First-principles data

MACE-MPA-0 (machine-learned potential) run on InGaAlSb3 (space group P3m1), +2.4% uniaxial deformation along [11-20] finished: frequency of the lowest Γ-point optical mode (negative values denote imaginary frequencies) = 38.13 cm⁻¹
PET-OMat-S (machine-learned potential) run on CoAl3 (space group P-6m2) (remark: without LO-TO splitting) finished: highest optical phonon frequency at Γ = 352 cm⁻¹
r2SCAN run on Ru3IrO8 (space group C2/m), +1.5% (001) biaxial strain finished: longest Ru–X distance (X = first-shell neighbor) = 2.007 Å, perpendicular strain ε_⊥ along the (001) normal = -2.202 %
PBEsol run on TiIn2 (space group I4/mmm) finished: V/N = 20.6 Å³/atom
PBE run on HfO2 (space group P42/nmc) (remark: doubtful: it includes the strain energy of another functional's geometry) finished: E_form = -3.48 eV/atom [expt.: HfO2 (phase not stated): formation enthalpy = -1145 kJ/mol (298 K)]
PET-OMat-S (machine-learned potential) run on MoGeSi (space group I4mm) finished: E_form = -0.27 eV/atom
PBE run on Fe3AsO7 (space group R3m) finished: V/N = 12.8 Å³/atom
r2SCAN run on Fe2AlO4 (space group R3m) finished: net spin moment = 0.03 μB/atom
PBE run on HfFeGe (space group P-62m), -3% (10-10) biaxial strain finished: electronic DOS in a window of about ±0.2 eV centered on the Fermi energy = 0.559 states/eV per atom
PBEsol run on SnSSe (space group R3m), -0.8% uniaxial strain along [1-100] finished: mean transverse strain ε_trans = 0.185 %
AM05 run on zinc-blende GaAs (space group F-43m), -2% biaxial strain in the (001) plane finished: calculated energy gap = 0.15 eV [expt.: unstrained GaAs (F-43m): band gap = 1.37 eV (surface-barrier photoresponse)]
PBE run on CsCl-type RbBr (space group Pm-3m), +1.5% uniaxial strain along [110] finished: electron band mass = 0.33 m_e